* La2Mn2O3Se2 (I4/mmm), -3% uniaxial strain along [100], other dimensions held: PBEsol theoretical band gap 0.00 eV [expt.: unstrained La2Mn2O3Se2 (I4/mmm): optical gap 1.56 eV (single crystal, dark exciton)]
* 2H-SiC (P6₃mc), -2.25% uniaxial strain along [11-20], other dimensions held: HSE06@PBE theoretical smallest direct gap 5.169 eV [expt.: unstrained SiC (cubic, F-43m): smallest direct gap 6.0 eV (300 K)]
* SnGeO₃ (C2/m), +0.75% biaxial strain in the (001) plane: r2SCAN+D3(BJ) volume 13.7 Å³/atom
* SnSi3Ge4 (Amm2), +2.4% shear strain between [100] and [001]: PBE theoretical band gap 0.00 eV
* Fe2Cu2InAl (P-6m2), on the lattice of Pt2Cu2InAl: PBE density of states at the Fermi level 0.927 states/eV per atom, spin polarisation near the Fermi level -69.12 %, largest spin moment on one atom 2.592 μB
* SrCaZr₂O₆ (strontium calcium zirconium oxide) (P4/mmm): rigid-ion Morse (force field) bulk modulus 184 GPa
* Ca3Ag3AsP2 (P3): PBEsol transverse speed of sound in a polycrystal 2.893 km/s, elastic Debye temperature 354.5 K
* Sn₂GeC (P3m1): PET-MAD-S 1.6 (machine-learned potential) (remark: without LO-TO splitting) highest zone-center phonon 584 cm-1
* VReS4, sheet: PBE lattice constant a 3.127 Å, lattice constant b 5.434 Å, mean distance to the nearest neighbour 2.359 Å, height between the outermost atoms 3.061 Å, shortest distance from S to its first shell of neighbours 2.354 Å, longest distance from S to its first shell of neighbours 2.382 Å
* LiCr2InF8 (I422), +1.2% biaxial strain in the (001) plane: CHGNet 0.3.0 (machine-learned potential) volume 12.7 Å³/atom
* ZrC (zirconium carbide) (Fm-3m), on the lattice of TiC: SevenNet-l3i5 (machine-learned potential) bulk modulus 582 GPa [expt.: unstrained ZrC (NaCl type, Fm-3m): bulk modulus 227.9 GPa]
* HfZrO4 (R-3m): r2SCAN electron effective mass 0.96 m_e
* ScYAl4N6 (Cm): PBEsol mean distance from the Y site to its 4 nearest neighbours 2.276 Å
* Ga₄Se₃Te₃ (C2), on the lattice of Sc4Se3Te3: PBE theoretical band gap 0.00 eV
* Ag₂Cu₂Al₃ intermetallic (I4mm): r2SCAN lattice constant a 3.175 Å, lattice constant c 20.20 Å, density 6.911 g/cm³, mean distance to the nearest neighbour 2.588 Å, shortest distance from Cu to its first shell of neighbours 2.494 Å, longest distance from Cu to its first shell of neighbours 2.797 Å
* hcp Ni (P6₃/mmc), -2.4% biaxial strain in the (11-20) plane: PBEsol volume 10.2 Å³/atom [expt.: unstrained Ni (Fm-3m): volume 10.94 Å³/atom (293 K, diffraction)]